DFT results

r²SCAN gives TiPuO3Cl (C2/m) an electron density-of-states effective mass of 5.3 mₑ, an effective density of states at the conduction band edge at room temperature of 3.1e+20 cm⁻³, a separation between the lowest conduction band and the next one of the same spin of 0.01 eV, a ΔE from CBM to opposite-spin CBM of 0.16 eV, a hole effective mass mh* of 37 mₑ and a valence band DOS mass of 13 mₑ.
r²SCAN gives PuScF6 (Fm-3m) an atomic volume of 20.0 Å^3/atom.
r2SCAN+rVV10 predicts that C10H12Cu2N10O2 (P2_1/c) has a mh* (2° from c) of 11 mₑ and a hole effective mass along b of 34 mₑ.
r2SCAN+rVV10 predicts that C18H12F4MnN2O6 (P-1) has a rigidity modulus of 9.9 GPa, an E of 26.3 GPa, a Poisson's coefficient ν of 0.33, a crystal density of 1.93 g/cm^3, a bulk modulus B of 18.5 GPa and an elastic anisotropy (universal index) of 9.1.
r²SCAN gives Sr2CuB2O6 (C2/m) a hole effective mass along b of 3.6 mₑ and a mh* (4° from c*) of 16 mₑ.
HSE06 gives K2MoCl4F2 (P-1) a calculated smallest valence-to-conduction band separation at the same k-point of 1.99 eV.
r²SCAN predicts that Cu6Ca2P5 (I4/mmm) (remark: metallic, and in good metals electrons carry most of the heat) has a κe (Wiedemann–Franz, 300 K) of 19 W/(m K), a Pugh ratio (K/G) of 1.93, a vl of 5.85 km/s, a shear wave velocity of 3.24 km/s, an average sound velocity of 3.61 km/s, a Debye temperature (ΘD) of 436 K and a minimum lattice thermal conductivity of 1.1 W/(m K). When it is measured, the Debye temperature is 265 K (from the heat capacity's T³ term, on a polycrystal).
r2SCAN+U gives MnIO2 (R-3m) a distance between the nearest iodine and oxygen atoms of 2.12 angstrom and a distance between the nearest manganese and oxygen atoms of 2.19 angstrom.